First-principles data

## Zr2Ag3PdSn2 (Pn-3m, #224)
DFT-r2SCAN results
cell volume per atom: 19.1 Å3/atom

## LiPoO2Br (P21/m)
DFT-HSE06 results
cell volume per atom: 18.8 Å3/atom

## CoPdSb2 (P-3m1)
HSE12 results
cell volume per atom: 18.0 Å3/atom

## Y4Co2Pd (C2/m)
DFT-PBEsol results
cell volume per atom: 21.0 Å3/atom

## AgRa2ReS2O4 (I4/mmm, #139)
DFT-PBEsol results
cell volume per atom: 19.3 Å3/atom

## boron antimonide (BSb) (P42/mnm, #136)
DFT-PBEsol results
cell volume per atom: 18.9 Å3/atom

## niobium ditelluride (NbTe2) (Cm, #8)
r²SCAN+D3(BJ) results
cell volume per atom: 26.9 Å3/atom
experiment: NbTe2 (C2/m): volume = 26.20 Å³/atom (diffraction)

## Sc4Co (I4/m, #87)
DFT-PBEsol results
cell volume per atom: 20.0 Å3/atom

## Sc5Ag4Al (P4/mmm, #123)
r²SCAN+D3(BJ) results
cell volume per atom: 19.4 Å3/atom

## half-Heusler MgPdSb
DFT-r2SCAN results
cell volume per atom: 20.8 Å3/atom

## Nb2SC MAX phase
DFT-r2SCAN results
cell volume per atom: 13.8 Å3/atom

## Hf6CO2 (P-31m)
vdW-DF2 results
cell volume per atom: 16.5 Å3/atom

## Ag2CdSiS4 (Pmn21, #31)
DFT-r2SCAN results
cell volume per atom: 22.2 Å3/atom

## Sr4As2ClBr (P2/m, #10)
DFT-r2SCAN results
cell volume per atom: 32.3 Å3/atom

## ordered CdS0.2Te0.8 (Cm, #8)
Stillinger-Weber (force field) results
cell volume per atom: 32.0 Å3/atom

## Pb4ZnSnHg2Te8 (C2/m, #12)
DFT-PBEsol results
cell volume per atom: 30.1 Å3/atom

## V3PtN (C2/m)
PET-OMAD-S (machine-learned potential) results
cell volume per atom: 11.7 Å3/atom

## Zr2WCr2Mo (C2/m, #12)
DFT-r2SCAN results
cell volume per atom: 16.7 Å3/atom

## SnS2 (P42/nmc)
rVV10 results
cell volume per atom: 26.3 Å3/atom

## SrCa3SiGe (Pm, #6)
DFT-PBEsol results
cell volume per atom: 28.3 Å3/atom

## ZrAlMoN3 (I4mm, #107)
DFT-PBEsol results
cell volume per atom: 10.1 Å3/atom

## Zr2Ti2CuAg (P4mm, #99)
MS-B86bl results
cell volume per atom: 18.3 Å3/atom

## Hf2Ta6Si3Ge (C2, #5)
DFT-PBEsol results
cell volume per atom: 16.5 Å3/atom

## MgSc2Si2 (P4/mbm, #127)
DFT-r2SCAN results
cell volume per atom: 18.7 Å3/atom